Computed values

(0 0 1)-oriented orthorhombic WPt surface (space group Pmma, #51), 19.9 Å thick film by PBE → calculated E_g 0.00 eV
SnSi2O6 (space group C2) by optB88-vdW → calculated E_g 3.20 eV
monoclinic PdPtTe₄ (space group C2/m, #12) by LAK → calculated E_g 0.00 eV
orthorhombic Ba₂SrHf₂TiO₉ (space group Cmmm, #65) by HSEsol → calculated E_g 3.98 eV
InGaSe2 (space group R3m), sheet, 3 layers by HSE06@PBE → calculated E_g 1.34 eV
(11-20)-oriented trigonal ordered CdSe₀.₅Te₀.₅ surface (space group P3m1, #156), 6.8 Å thick film by HSEsol → calculated E_g 2.41 eV
hexagonal TiS₂ (space group P6₃/mmc, #194), freestanding sheet, layer count 1 by HSE06 → calculated E_g 1.71 eV [measured: TiS2 (P-3m1): band gap = 1.0 eV (film, 1 layer, ARPES)]
(0 1 0)-oriented monoclinic Sr₂CN₂Cl₂ surface (space group C2/m, #12), 4.2 Å thick film by r²SCAN+D4 → calculated E_g 3.79 eV
Zn2STe (space group R3m), (11-20) surface, 8.1 Å film by PBE → calculated E_g 2.20 eV [measured: bulk ZnS0.5Te0.5 (alloy): band gap = 2.36 eV]
(11-20)-oriented hexagonal perovskite CsMgCl₃ surface, 11.2 Å thick film by AM05 → calculated E_g 5.03 eV [measured: bulk CsMgCl3 (P63/mmc): band gap = 8.5 eV]
Y2Sc2InN5 (space group I4mm) by PBE → calculated E_g 0.26 eV
orthorhombic Ta₃ZrNb₂Sn₂ (space group Pmm2, #25) by PBEsol → calculated E_g 0.00 eV